Task: estimate the HSE06 hybrid DFT result for BaCaGe (space group Pnma).
Answer: unit-cell parameter a 8.590 angstrom, lattice parameter b 5.105 angstrom, length of lattice vector c 9.230 angstrom, D_calc 4.103 g/cc, average nearest-neighbour interatomic distance 3.220 angstrom and mean Ca–neighbor distance (4 nearest neighbors) 3.138 angstrom

Task: estimate the DFT (PBEsol) result for Fe2Ir9Ni (space group P4/mmm).
Answer: unit-cell parameter a 3.745 angstrom and length of lattice vector c 11.27 angstrom

Task: estimate the DFT (PBEsol) result for zinc at the thallium position (ZnTl) in thallium monotelluride (TlTe) (space group C2/c) (1 of 16 replaced).
Answer: unit-cell parameter a 14.36 angstrom, lattice parameter b 12.75 angstrom, length of lattice vector c 6.095 angstrom, doped-site bond distance d_avg, averaged over the 10 nearest neighbours 3.361 angstrom and change in average atomic volume 0.235 %

Task: estimate the r2SCAN meta-GGA result for CsAgZrF₆ (space group P312).
Answer: unit-cell parameter a 6.153 angstrom

Q: What does r2SCAN meta-GGA give for Be₈PO₇ (space group Cm) (near configuration)?
A: The unit-cell parameter a is 9.247 angstrom, the lattice parameter b is 10.81 angstrom, the length of lattice vector c is 6.750 angstrom and the shortest P–P distance is 2.130 angstrom.

Q: What does DFT (PBEsol) give for bismuth at the silicon position (BiSi) in epsilon-iron monosilicide (1 of 16 replaced)?
A: The unit-cell parameter a is 4.462 angstrom, the doped-site bond distance d_avg, averaged over the 13 nearest neighbours is 2.670 angstrom and the change in average atomic volume is 4.027 %.

Q: What does r2SCAN meta-GGA give for molybdenum at the tungsten position (MoW) in W₂Cr₂CN₃ (space group P-6m2) (x_Mo = 5.56%)?
A: The unit-cell parameter a is 2.792 angstrom, the length of lattice vector c is 10.91 angstrom, the doped-site bond distance d_avg, averaged over the 6 nearest neighbours is 2.171 angstrom and the change in average atomic volume is -0.060 %.

Task: estimate the r2SCAN meta-GGA result for silicon at the gallium position (SiGa) in LaAuGa₂ (space group R-3m) (1 of 16 replaced).
Answer: unit-cell parameter a 4.342 angstrom, length of lattice vector c 16.26 angstrom, doped-site bond distance d_avg, averaged over the 10 nearest neighbours 2.945 angstrom and change in average atomic volume -0.382 %

Q: What does r2SCAN meta-GGA give for sulfur at the oxygen position (SO) in MgMnC₂O₆ (space group R-3) (1 of 18 replaced)?
A: The unit-cell parameter a is 4.757 angstrom, the length of lattice vector c is 15.64 angstrom, the mean dopant–nearest-neighbour distance is 1.702 angstrom and the change in average atomic volume is 5.354 %.

Q: What does r2SCAN meta-GGA give for Ba substituting for Y in YVO3 (space group Pnma) (12.5% Ba)?
A: The unit-cell parameter a is 5.598 angstrom, the lattice parameter b is 7.612 angstrom, the length of lattice vector c is 5.330 angstrom, the doped-site bond distance d_avg, averaged over the 8 nearest neighbours is 2.659 angstrom and the change in average atomic volume is 1.181 %.

Task: estimate the r2SCAN meta-GGA result for Sb substituting for Bi in Bi2CuO4 (space group P4/ncc) (1 in 8) (remark: not the ground state).
Answer: unit-cell parameter a 8.522 angstrom, length of lattice vector c 5.788 angstrom, doped-site bond distance d_avg, averaged over the 4 nearest neighbours 2.118 angstrom and change in average atomic volume -0.447 %

Q: What does r2SCAN meta-GGA give for palladium at the platinum position (PdPt) (next to 5 Pt, 8 Sc and 1 Zn) in Sc₅Pt₄Zn (space group P4/mmm) (1 of 16 replaced)?
A: The unit-cell parameter a is 3.352 angstrom, the length of lattice vector c is 15.87 angstrom, the doped-site bond distance d_avg, averaged over the 14 nearest neighbours is 3.040 angstrom and the change in average atomic volume is 0.055 %.

Task: estimate the r2SCAN+D3(BJ) result for ZrPt₂Se₆ (space group P-3m1).
Answer: unit-cell parameter a 3.738 angstrom and length of lattice vector c 16.73 angstrom

Task: estimate the r2SCAN meta-GGA result for Cd4Hg3S6Se (space group P1).
Answer: unit-cell parameter a 4.201 angstrom, lattice parameter b 9.369 angstrom and length of lattice vector c 10.28 angstrom

Task: estimate the r2SCAN meta-GGA result for aluminum at the gallium position (AlGa) in Ti₆ZnGa (space group Pm-3) (1 of 4 replaced).
Answer: unit-cell parameter a 5.049 angstrom, doped-site bond distance d_avg, averaged over the 12 nearest neighbours 2.835 angstrom and change in average atomic volume 0.398 %

Task: estimate the r2SCAN meta-GGA result for CsK₄CuO₂Se (space group P4/mmm).
Answer: unit-cell parameter a 5.303 angstrom and length of lattice vector c 9.312 angstrom

Task: estimate the r2SCAN meta-GGA result for H substituting for O (site 2 of 2) in MgTa2O6 (space group P42/mnm) (1 in 24).
Answer: unit-cell parameter a 4.724 angstrom, length of lattice vector c 9.227 angstrom, doped-site bond distance d_avg, averaged over the 3 nearest neighbours 2.149 angstrom and change in average atomic volume 0.395 %

Task: estimate the r2SCAN meta-GGA result for aluminum at the beryllium position (AlBe) in BeTl₂GeTe₄ (space group I-42m) (1 of 4 replaced).
Answer: unit-cell parameter a 8.587 angstrom, length of lattice vector c 6.712 angstrom, doped-site bond distance d_avg, averaged over the 4 nearest neighbours 2.646 angstrom and change in average atomic volume 1.266 %

Task: estimate the r2SCAN meta-GGA result for antimony at the arsenic position (SbAs) (next to 4 Y and 2 Zr) in Y₃ZrAs₄ (space group Cmmm) (1 of 16 replaced).
Answer: unit-cell parameter a 8.140 angstrom, lattice parameter b 11.48 angstrom, length of lattice vector c 4.053 angstrom, doped-site bond distance d_avg, averaged over the 6 nearest neighbours 2.965 angstrom and change in average atomic volume 1.344 %

Task: estimate the r2SCAN meta-GGA result for CaAsN (space group P21/m).
Answer: unit-cell parameter a 5.050 angstrom, lattice parameter b 3.945 angstrom and length of lattice vector c 5.579 angstrom

Q: What does r2SCAN meta-GGA give for rubidium hexafluorobismuthate (RbBiF₆) (space group R-3)?
A: The unit-cell parameter a is 7.712 angstrom, the length of lattice vector c is 7.797 angstrom, the D_calc is 5.067 g/cc, the average nearest-neighbour interatomic distance is 2.124 angstrom and the shortest nearest-neighbor distance is 2.006 angstrom.
In experiments on RbBiF6 (R-3), a = 7.712 Å (powder X-ray diffraction).

Q: What does r2SCAN meta-GGA give for YAlSi₂ (space group P-3m1)?
A: The unit-cell parameter a is 4.110 angstrom and the length of lattice vector c is 10.74 angstrom.

Task: estimate the DFT (PBEsol) result for MgLa₂FeS₆ (space group R-3).
Answer: unit-cell parameter a 6.827 angstrom, length of lattice vector c 14.56 angstrom, D_calc 4.665 g/cc, average nearest-neighbour interatomic distance 2.408 angstrom and mean S–neighbor distance (2 nearest neighbors) 2.388 angstrom

Q: What does r2SCAN meta-GGA give for TiVSn₂S₈ (space group C2/m)?
A: The unit-cell parameter a is 12.37 angstrom, the lattice parameter b is 7.363 angstrom and the length of lattice vector c is 6.915 angstrom.